First-principles data

crystal, symmetry, system, method, remark, result, lab value
CeNBr, #129, point defect N_i, "r2SCAN, against HSE06's band edges", relaxed again to a c axis 13% longer than its try's, "defect's donor level, below the conduction-band bottom 1.06 eV; defect's acceptor level, above the valence-band top 1.47 eV; defect's deepest level, from the nearer band edge 1.23 eV", -
Cu3TaSe2S2, #35, (010) surface, DFT-r2SCAN, -, surface energy 0.6 J/m2, -
CaRhSn2, #63, -, DFT-r2SCAN, -, volume 22 Å³/atom, -
Heusler Fe2VSi, -, (110) surface, RPBE, -, adsorption energy of H by RPBE -0.73 eV; adsorption energy of S by RPBE -2.51 eV; adsorption energy of H less that of S by RPBE 1.78 eV, -
TaNbW2B4, #25, (111) surface, RPBE, -, adsorption energy of O by RPBE -1.096 eV, -
Ag4Zn3Al2, #2, -, r2SCAN+rVV10, -, formation energy 0.0 eV/atom, -
Pt5GaSi, P4/mmm, -, DFT-r2SCAN, -, bulk modulus 233 GPa, -
Pr2O2Te, #139, -, DFT-HSE06, 4f levels left out, calculated least direct gap 2.96 eV; calculated band gap with spin-orbit coupling 2.24 eV, "band gap 2.6 eV (powder, diffuse reflectance)"
β-Rb2C2O4, -, -, DD-r2SCANH with spin-orbit coupling, -, excess of the least direct gap over the band gap by DD-r2SCANH 0.00 eV, -
cubic K2Sn2O3, -, -, DFT-HSE06, -, calculated band gap 1.8 eV, -
Sr8CdMn3Ge8O4S24, I-4, -, DFT-r2SCAN, -, density 3.48 g/cm³; energy above competing phases -3 meV/atom; cohesive energy 4.34 eV/atom, -
ScO2, #12, (201) surface, DFT-r2SCAN, -, surface energy 1.1 J/m2, -
Hf2Ti3Ge4, #62, -, r2SCAN+rVV10, -, net magnetic moment 0.0 μB/atom, -
Zr3N2, #71, (103) surface, r2SCAN+rVV10, -, surface energy 1.9 J/m2, -
Bi2SiO5, Cmc21, V on Bi's site, "r2SCAN, against HSE06's band edges", -, "defect's donor level, below the conduction-band bottom 1.82 eV; defect's acceptor level, above the valence-band top 3.21 eV; defect's deepest level, from the nearer band edge 1.95 eV", -
antiperovskite Sc3PbB, -, -, r2SCAN+rVV10, -, net magnetic moment 0.0 μB/atom, -